Computed values

SrMgPd2Hg in #22 was studied in PBEsol, where its cell volume per atom equals 22 Å³/atom.

CoAgCu2 in #160 was studied in PBEsol, where its cell volume per atom equals 13 Å³/atom.

LaSeO3F in #11 was studied in HSE06, where its cell volume per atom equals 20 Å³/atom.

Within PET-MAD-S 1.6 (machine-learned potential), Ba4Ag8SnBiAs6 in I-42m is found to have a cell volume per atom of 25 Å³/atom.

Ta5VSi2 in #115 was studied in r2SCAN, where its cell volume per atom equals 16 Å³/atom.

Experiment gives CdSe (P63mc) a volume of 28.05 Å³/atom (diffraction). CdSe in #136 was studied in r2SCAN, where its cell volume per atom equals 30 Å³/atom.

In3AlP2As2 in #35 was studied in PBEsol, where its cell volume per atom equals 25 Å³/atom.

Zr6C4NO in #12 was studied in HSE06, where its cell volume per atom equals 13 Å³/atom.

Within PET-OMat-S (machine-learned potential), SnPbSi8Ge8C2 in #1 is found to have a cell volume per atom of 21 Å³/atom.

Within rMS-RPBEl, Ti3V2C5 in #12 is found to have a cell volume per atom of 10 Å³/atom.

Within r2SCAN, Sc4PtNi3 in #166 is found to have a cell volume per atom of 16 Å³/atom.

Within r2SCAN, HfTiZr2Co2Si4 in #21 is found to have a cell volume per atom of 16 Å³/atom.

In experiments on Au3Zn (Cmce), the volume is 16.26 Å³/atom (diffraction). Au3Zn in #187 was studied in SevenNet-0 (machine-learned potential), where its cell volume per atom equals 18 Å³/atom.

Within SevenNet-l3i5 (machine-learned potential), CaYIrZn in #5 is found to have a cell volume per atom of 23 Å³/atom.

Within PBEsol, InGaB2As4 in P1 (remark: doubtful: it relaxed to a cell whose proportions differ from the given one's by over 8%) is found to have a cell volume per atom of 19 Å³/atom.

Within PBEsol, Ag12Sn2BiSb in #139 is found to have a cell volume per atom of 19 Å³/atom.

Hf3Co2Au3 in P-62m was studied in PET-OMat-S (machine-learned potential), where its cell volume per atom equals 17 Å³/atom.

As measured, Sr2NiMoO6 (I4/m) has a volume of 12.16 Å³/atom (diffraction). Sr2NiMoO6 in Fm-3m was studied in MACE-MPA-0 (machine-learned potential), where its cell volume per atom equals 13 Å³/atom.

K2Na2CuPdS4 in Cm was studied in PET-OMAD-S (machine-learned potential), where its cell volume per atom equals 22 Å³/atom.

Ir2GeB2 in I4/mmm was studied in PBEsol, where its cell volume per atom equals 12 Å³/atom.

MgCe6Sn in #123 was studied in r2SCAN (remark: doubtful), where its cell volume per atom equals 29 Å³/atom.

Within PET-OMAD-S (machine-learned potential), Sn4S5 in #87 is found to have a cell volume per atom of 24 Å³/atom.

Mg2Hg4S2TeSe3 in #1 was studied in r2SCAN, where its cell volume per atom equals 28 Å³/atom.

Y3Cu2Au in #123 was studied in HSE06, where its cell volume per atom equals 22 Å³/atom.